Computed values

| Formula | Space group | Case | Functional | Remark | Volume per atom [Å3/atom] | expt. |
|---|---|---|---|---|---|---|
| HfTaTi₂Si₄ | Pmmm | pressure: 12 GPa | DFT (PBEsol) | - | 14.1 | - |
| ordered W₀.₂₅Mo₀.₇₅S₂ | Imm2 | ε_biax = -1.2% in the (010) plane | PBE+D3(BJ) | - | 17.0 | - |
| ordered NbW₀.₇₅Mo₀.₂₅ | Pm | ε_biax = -1.5% in the (001) plane | DFT (r2SCAN) | - | 16.6 | - |
| PbHgSSe | P4/mmm | - | AM05 | - | 24.5 | - |
| W₄Mo₃ | C2/m | - | MACE-MPA-0 (machine-learned potential) | - | 15.9 | - |
| cubic EuTiO₃ | - | pressure: 9 GPa | PET-OMat-S (machine-learned potential) | - | 11.6 | EuTiO3 (Pm-3m) at ambient pressure: volume = 11.91 Å³/atom (diffraction) |
| ordered Cd₀.₁Zn₀.₉ | Amm2 | ε_biax = -0.75% in the (001) plane | SevenNet-0 (machine-learned potential) | doubtful: it relaxed to a cell whose proportions differ from the given one's by over 8% | 16.1 | - |
| ordered Zr₀.₅Hf₀.₅O₂ | P4/mmm | pressure: 15 GPa | MACE-MPA-0 (machine-learned potential) | - | 10.6 | - |
| Na₂Mn₂AsSb | P4mm | uniaxially strained by +1.2% along [110] | PET-OMat-S (machine-learned potential) | doubtful: it relaxed to a cell whose proportions differ from the given one's by over 8% | 20.4 | - |
| ZnHg₅Te₆ | P31m | - | DFT (PBEsol) | - | 33.3 | - |
| Na₄SnO₃ | Cc | - | MACE-MPA-0 (machine-learned potential) | - | 17.3 | - |
| ordered Hf₀.₇₅Zr₀.₂₅Se₂ | C2/m | - | PET-OMat-S+D3(BJ) (machine-learned potential) | - | 24.3 | - |
| Ga₂AlPAs₂ | I-4m2 | ε_biax = -1.2% in the (100) plane | GFN1-xTB (tight binding) | - | 22.3 | - |
| HfTa₂O₆ | P-3m1 | - | DFT (PBE) | - | 10.6 | - |
| Zn₄SSeTe₂ | P2/m | - | MACE-MPA-0 (machine-learned potential) | - | 20.8 | - |
| MgCd₂S₃ | Imm2 | - | SCAN | - | 24.2 | - |